Calculated properties

1. Li₂AuAgSn₂ (space group P-6m2), +2% biaxial strain parallel to (0001): PET-OMAD-S (machine-learned potential) volume 19.6 Å³/atom
2. ordered PtS₀.₇₅Se₁.₂₅ (space group P3m1): r2SCAN+rVV10 density of states within about 0.4 eV of the Fermi level 0.171 states/eV per atom
3. ordered Ge₀.₂₅Si₀.₇₅ (space group P-4m2): revTPSS shear modulus (Hill average) 59.17 GPa, Young's modulus (Hill average) 144.9 GPa, elastic constant C11 174.7 GPa, elastic constant C12 30.68 GPa, elastic constant C13 57.71 GPa
4. LaPrV₂O₆ (space group P4/mmm): DFT (r2SCAN) (remark: doubtful) magnetic moment 0.60 μB/atom
5. A-type scandium(III) oxide: DFT (r2SCAN) (remark: doubtful: it includes the strain energy of another functional's geometry) energy relative to the R-3c structure 91.35 meV/atom
6. Y₂Te₂S (space group R-3m): PBE+D3(BJ) elastic constant C33 53.08 GPa, elastic constant C44 16.29 GPa, Poisson's ratio (Hill average) 0.218, longitudinal speed of sound in a polycrystal 3.390 km/s, transverse speed of sound in a polycrystal 2.035 km/s, elastic Debye temperature 218.5 K
7. Ti₂SnGeO₈ (space group Cmm2), in the unit cell of Si₂SnGeO₈: DFT (LDA) hole mass (harmonic mean over directions) 1.446 m_e
8. marcasite-type cobalt diarsenide: WC volume 15.4 Å³/atom [experimental value: CoAs2 (P21/c): volume 15.42 Å³/atom (diffraction)]
9. Fe2CoNi (space group P-6m2), -1% biaxial strain in the (11-20) plane: DFT (PBEsol) strain normal to the (11-20) plane 0.836 %
10. PbSnSTe (space group Pmmn), -1.2% uniaxial strain along [001]: DFT (PBE) volume 29.8 Å³/atom
11. FeZnTe₂ (space group P-4m2): DFT (LDA) magnetic moment 0.00 μB/atom
12. HfO2 (space group P42/nmc), +1% biaxial strain in the (110) plane: WC (remark: without LO-TO splitting) highest zone-center phonon 665 cm-1 [experimental value: unstrained HfO2 (P21/c): highest zone-centre phonon 773 cm⁻¹ (Raman scattering)]
13. Ca₄GeN₄ (space group P2₁/c): DFT (LDA) theoretical smallest direct gap 1.457 eV
14. MoPtNi (space group Imm2): PET-OMat-S (machine-learned potential) bulk modulus 244 GPa
15. lead zirconate titanate 50/50 (space group Pmm2): DFT (PBEsol) volume 13.6 Å³/atom
16. chalcopyrite silver gallium diselenide: PET-OMat-S (machine-learned potential) elastic constant C44 22.70 GPa, Poisson's ratio (Hill average) 0.338, longitudinal speed of sound in a polycrystal 3.713 km/s, transverse speed of sound in a polycrystal 1.837 km/s, elastic Debye temperature 207.8 K [experimental value: C44 21.2 GPa (inelastic neutron scattering), Debye temperature 156 K (chalcopyrite)]
17. Ca₂TiSnO₆ (space group Amm2): DFT (PBE) (remark: doubtful) hole mass (harmonic mean over directions) 1.584 m_e
18. Cr₂TeO₆ (space group P4₂/mnm), +1.5% biaxial strain parallel to (001): LDA+U (remark: not the ground state) magnetic moment 0.67 μB/atom
19. CsCl-type AgLa (space group Pm-3m): DFT (PBE) density 7.299 g/cm³, mean distance to the nearest neighbour 3.316 Å, lattice constant a 3.829 Å, mean distance from the La site to its 8 nearest neighbours 3.316 Å [experimental value: a = 3.79 Å (CsCl type)]
20. HfZr₂TiN₄ (space group Pmm2): SevenNet-l3i5 (machine-learned potential) (remark: without LO-TO splitting) highest zone-center phonon 538 cm-1
21. AlBN₂ (space group P3m1), under uniaxial strain of -1.2% in the [0001] direction: DFT (PBE) lowest optical phonon at the zone centre (negative if imaginary) 307.3 cm⁻¹
22. Li₂NbVF₆ (space group R3), applied [0001]–[11-20] shear of +3.38%: DFT (r2SCAN) (remark: doubtful) hole mass (harmonic mean over directions) 3.176 m_e
23. calcium dichloride (space group Pnnm), in the unit cell of CaBr₂: DFT (r2SCAN) theoretical smallest direct gap 5.876 eV [experimental value: unstrained CaCl2 (Pnnm): band gap 10.5 eV (single crystal, XPS and quantum yield)]
24. Cs₂CdSe₂O₆ (space group R-3m): DFT (r2SCAN) formation energy -1.43 eV/atom